First-principles data

Q: What does r²SCAN give for Na4UMo4O16 in I41/a?
A: The K_0 is 47 GPa.

Q: What does r²SCAN give for BaB2Se6 in Cmce?
A: The magnetic moment per atom is 0.00 μB/atom.

Task: estimate the r²SCAN, against HSE06's band edges result for Ti at the Te position in tetragonal SrTe3O8 in P42/m.
Answer: acceptor energy level E_A measured from the top of the valence band 0.91 eV

Task: estimate the r²SCAN result for CaNi4B4 in P42/n.
Answer: cell volume per atom 10.4 Å³/atom

Task: estimate the G0W0@HSE06 (with r²SCAN's spin-orbit coupling added) result for Au2InGaO4 in P-3m1 (start: HSE06).
Answer: min. E_g^dir (G0W0+SOC, HSE06 start) 3.06 eV and difference between the lowest direct and fundamental band gaps (E_dir − E_g) from G₀W₀ on top of HSE06, including SOC 1.65 eV

Task: estimate the r²SCAN result for monoclinic Rh24Co23MoAs24 in Pm.
Answer: crystallographic density D_x 10.10 g/cc, energy above the lowest-energy combination of other phases 130 meV atom⁻¹, cohesive energy E_c 4.59 eV atom⁻¹ and N(E_F) 0.55 per eV per atom

Q: What does r²SCAN+D4 give for 1T-HfSe2 in P-3m1?
A: The crystallographic density D_x is 7.24 g/cc and the energy above the lowest-energy combination of other phases is -222 meV atom⁻¹.
In experiments on it, the density is 7.46 g/cm³.

Q: What does RPBE give for the (110) facet of tetragonal FeGe2 in I4/mcm?
A: The hydrogen adsorption energy calculated with the RPBE functional is -0.16 eV, the nitrogen adsorption energy calculated with the RPBE functional is 0.18 eV and the RPBE adsorption energy difference E_ads(H) − E_ads(N) is -0.338 eV.

Task: estimate the r²SCAN+rVV10 result for monoclinic ordered GeTe0.75S0.25 in P2/c.
Answer: magnetic moment per atom 0.00 μB/atom

Q: What does r²SCAN give for orthorhombic Al5Ni2Ca in Immm?
A: The cell volume per atom is 16.6 Å³/atom.

Q: What does optB86b-vdW give for rhombohedral BiAgS2 in R-3m?
A: The formation enthalpy is -0.29 eV atom⁻¹.
In the lab, BiAgS2 (phase not stated) shows a formation enthalpy of -118.6 kJ/mol (298 K, EMF).

Q: What does optB86b-vdW give for orthorhombic TiRb2P2 in Ibam?
A: The formation enthalpy is -0.70 eV atom⁻¹.

Task: estimate the r²SCAN result for orthorhombic ordered ZrGe0.5Si1.5 in C2221.
Answer: crystallographic density D_x 5.54 g/cc, energy above the lowest-energy combination of other phases 135 meV atom⁻¹, cohesive energy E_c 5.40 eV atom⁻¹ and N(E_F) 0.32 per eV per atom

Task: estimate the r²SCAN result for the (131) facet of monoclinic Zr5HfN6 in C2/m (remark: on (131), with the saddle 0.53 eV below the gas).
Answer: dissociative adsorption barrier of gas-phase H2O (r2SCAN) 0.00 eV

Task: estimate the r²SCAN result for orthorhombic TaAcO4 in Cmc21.
Answer: magnetic moment per atom 0.00 μB/atom

Task: estimate the r²SCAN result for orthorhombic CdCa2Sb2 in Pnma.
Answer: cell volume per atom 30.0 Å³/atom
When CdCa2Sb2 (Pnma) is measured, the volume is 29.25 Å³/atom (120 K, diffraction).